InGa₄AlN₆ (space group Cm) by GGA-PBE → calculated minimum direct band gap 1.500 eV
WSeTe, isolated sheet, isotropic in-plane strain of -2.4% by revPBE → calculated minimum direct band gap 1.327 eV
HfNiGe (space group F4̄3m), lattice parameters set to HfNiSn values by GGA-PBE → calculated minimum direct band gap 1.245 eV
Ga₃ScO₆ (space group R3) by GW (G0W0 from PBE) → calculated minimum direct band gap 4.744 eV
ceria (CeO₂) by GGA-PBEsol → calculated minimum direct band gap 2.052 eV; vs expt.: smallest direct gap 3.27 eV (cubic fluorite, powder, UV-vis absorption)
ordered BeI₁.₂₅Br₀.₇₅ (space group P1) by PBE+D3(BJ) → calculated minimum direct band gap 4.380 eV
willemite-II Si₃N₄, uniaxial strain ∥ [111]: -2.4% by HSE06@PBE → calculated minimum direct band gap 5.462 eV; vs expt.: unstrained Si3N4 (cubic spinel, Fd-3m): band gap 4.8 eV (powder, soft X-ray absorption and emission spectroscopy)
cubic CaSnO₃ by GGA-PBEsol → calculated minimum direct band gap 1.930 eV
GaN5O14 (space group I-4), +1.5% biaxial strain in the (001) plane by HSE06@PBE → calculated minimum direct band gap 3.896 eV
Si2As2O (space group Cmc21) by HSE06@PBE → calculated minimum direct band gap 2.042 eV
Li₂BiNbO₆ (space group R3) by GW (G0W0 from PBE) → calculated minimum direct band gap 2.555 eV
Ba3ZrTi2O9 (space group Pmm2), +3.6% biaxial strain in the (001) plane by GGA-PBE → calculated minimum direct band gap 2.346 eV
YAlN₂ (space group P4/mmm), pressure: 3 GPa by DFT-LDA → calculated minimum direct band gap 0.661 eV
TiSi₅N₈ (space group I4̄), pressure: 6 GPa by GLLB-SC → calculated minimum direct band gap 4.571 eV
In3GaSe4 (space group P3m1), -1% uniaxial strain along [11-20] by HSE06@PBE → calculated minimum direct band gap 1.060 eV
Sb₂SSeTe, isolated sheet, isotropic in-plane strain of +1.5% by r2SCAN+D3(BJ) (remark: doubtful) → calculated minimum direct band gap 1.193 eV
PTaF₈ (space group Cmmm), pressure: 1.5 GPa by PBE0@PBE → calculated minimum direct band gap 4.735 eV
GeAsSe, sheet by HSE06@PBE → calculated minimum direct band gap 2.551 eV
Zn₂HfSnO₆ (space group R3), uniaxial strain ∥ [0001]: -0.5% by HSE06@PBE → calculated minimum direct band gap 4.295 eV
MgPbZn₄S₆ (space group R3m), lattice parameters set to MgCdZn₄S₆ values by DFT-LDA → calculated minimum direct band gap 1.387 eV
ordered Na₀.₂₅Li₀.₇₅H (space group Pmmm), biaxial ε∥ = +1.5%, (100) plane by GW (G0W0 from PBE) → calculated minimum direct band gap 5.455 eV
Pb₄HgSeTe₄ (space group R3m) by revTPSS → calculated minimum direct band gap 0.838 eV
RbSnBr₃ (space group Pm3̄m), biaxial ε∥ = +0.5%, (111) plane by PBE0 → calculated minimum direct band gap 2.128 eV
Ga₂AlN₃ (space group P3m1), uniaxial strain ∥ [112̄0]: -2% by HSE06@PBE → calculated minimum direct band gap 3.633 eV; vs expt.: Ga2AlN3 (alloy, P63mc): band gap 4.09 eV (film, photoluminescence peak)
Y₂ScBN₄ (space group Cm) by HSEsol → calculated minimum direct band gap 2.826 eV
Sr₃SbCl₃ (space group Pm3̄m) by GW (G0W0 from PBE) → calculated minimum direct band gap 2.878 eV
orthorhombic SiS2 (space group Ibam) by PBEsol0 → calculated minimum direct band gap 4.828 eV
GeSi₂N₄ (space group R3m), pressure: 16 GPa by GFN1-xTB (tight binding) → calculated minimum direct band gap 3.562 eV
AuHO (space group Aem2) by HSE → calculated minimum direct band gap 1.467 eV
Ga₂Al₂SnO₈ (space group C2/m) by GGA-PBEsol → calculated minimum direct band gap 2.913 eV
ordered Ga₁.₅In₀.₅O₃ (space group Cm) by HSE → calculated minimum direct band gap 3.556 eV; vs expt.: Ga1.5In0.5O3 (alloy, monoclinic beta-Ga2O3 type (dominant), C2/m): band gap 4.55 eV (film)
TlBiS₂ (space group R3̄m), (0001) biaxial strain, ε∥ = +1.5%, ε⊥ = 0 by GGA-PBE → calculated minimum direct band gap 0.531 eV; vs expt.: unstrained TlBiS2 (R-3m): band gap 0.4 eV